r²SCAN gives rhombohedral Th2HgC in R3m, #160 an atomic volume of 24 A^3/atom.
r²SCAN+rVV10 gives tetragonal Ga4GeSb2S in I-42m, #121 an atomic volume of 25 A^3/atom.
r²SCAN predicts that monoclinic Ta2Al3 in C2/m, #12 has an atomic volume of 16 A^3/atom.
HSE predicts that triclinic BiIn17Mo3O36 in P1, #1 has an atomic volume of 12 A^3/atom.
r²SCAN gives Sr2OI2 in Ibam an atomic volume of 32 A^3/atom. Measurements on Sr2OI2 (Ibam) find a volume of 31.09 Å³/atom (173 K, diffraction).
r²SCAN gives FeSi-type rhenium monosilicide an atomic volume of 14 A^3/atom. As measured, it has a volume of 13.61 Å³/atom (diffraction).
HSE06+D3 predicts that rhombohedral GST124 in R-3m, #166 has an atomic volume of 29 A^3/atom.
r²SCAN predicts that triclinic V40C16Cl in P1, #1 (ISPIN = 1) has an atomic volume of 11 A^3/atom.
r²SCAN predicts that YbZn2 in Imma has an atomic volume of 20 A^3/atom. Experimentally, it has a volume of 21.13 Å³/atom (diffraction).
r²SCAN predicts that triclinic Ca8Nb7O21(PO5)(O2)3 in P1, #1 (ISPIN = 1) has an atomic volume of 14 A^3/atom.
r²SCANh gives Ag16Zn8HfSi7O32 in P1 an atomic volume of 13 A^3/atom.
r²SCAN gives orthorhombic Cs2NaGaP2 in Ibam, #72 an atomic volume of 29 A^3/atom.
r²SCAN+rVV10 gives orthorhombic La2CrN3 in Immm, #71 an atomic volume of 15 A^3/atom.
r²SCAN+rVV10 predicts that KAuSe in Cmcm (no spin) has an atomic volume of 29 A^3/atom. Measurements on KAuSe (Cmcm) find a volume of 29.27 Å³/atom (diffraction).
r²SCAN gives monoclinic Nb5Se2S2 in C2/m, #12 an atomic volume of 18 A^3/atom.
r²SCAN gives rhombohedral Hf35Al14C21Br in R3, #146 (ISPIN = 1) an atomic volume of 16 A^3/atom.
r²SCAN gives orthorhombic Nd2Co3Al9 in Cmcm, #63 an atomic volume of 16 A^3/atom.
r²SCAN+rVV10 predicts that Ba2ZnSb2 in Ibam has an atomic volume of 36 A^3/atom. Measurements on Ba2ZnSb2 (Ibam) find a volume of 35.37 Å³/atom (200 K, diffraction).
r²SCAN+U+rVV10 gives rhombohedral chromium(III) chloride in R-3, #148 an atomic volume of 22 A^3/atom. Experimentally, CrCl3 (P3212) has a volume of 22.60 Å³/atom (diffraction).
r²SCAN predicts that LiSrPd2As2 in P-3m1 has an atomic volume of 19 A^3/atom.
r²SCAN+rVV10 gives monoclinic ZnZrNb2O8 in P2, #3 an atomic volume of 12 A^3/atom.
r²SCAN predicts that triclinic MgZr7Ta8C16 in P-1, #2 has an atomic volume of 12 A^3/atom.
r²SCAN predicts that tetragonal uranium tetraboride in P4/mbm, #127 has an atomic volume of 10 A^3/atom. When it is measured, the volume is 9.97 Å³/atom (diffraction).
GGA-PBEsol predicts that LaAuO3 in Pbcm has an atomic volume of 15 A^3/atom. In the lab, it shows a volume of 15.02 Å³/atom (diffraction).
r²SCAN predicts that kesterite Ag2ZnSiS4 has an atomic volume of 21 A^3/atom.
r²SCAN gives tetragonal Ce3Ta2N6 in I4/mmm, #139 an atomic volume of 15 A^3/atom.
r²SCANh predicts that triclinic Ag16Al15SbSe8S24 in P1, #1 has an atomic volume of 22 A^3/atom.
r²SCAN gives Ir4Cu2B3 in Amm2 an atomic volume of 11 A^3/atom.
r²SCAN+rVV10 predicts that monoclinic CrSn3Ge8Te12 in Cm, #8 has an atomic volume of 28 A^3/atom.
r²SCAN gives triclinic CoAl7Ru8O32 in P-1, #2 an atomic volume of 10 A^3/atom.
r²SCAN gives VRhAs in Pnma an atomic volume of 15 A^3/atom.
r²SCAN gives TaCuGa2 in P4/mmm an atomic volume of 15 A^3/atom.